DFT results

We ran r2SCAN on cubic Co₇Al [Fm3̄m, No. 225] (+1.5% uniaxial strain along [001]) and found that its electronic density of states near the Fermi level (within about 0.2 eV) is 0.662 states/eV per atom, its spin polarization ratio near the Fermi energy is -62.89 %, its largest atomic spin magnetic moment is 1.920 μ_B, its ΔE vs. the undeformed cell is 0.376 meV atom⁻¹ and its uniaxial stress (+ tensile, − compressive) is 0.951 GPa.
Measurements on unstrained AgAlO2 (R-3m) find an optical gap of 3.6 eV (powder, diffuse reflectance). We ran HSE06 on delafossite AgAlO₂ [R3̄m, No. 166] (-0.75% biaxial strain in the (10-10) plane) and found that its calculated E_gap is 2.9 eV.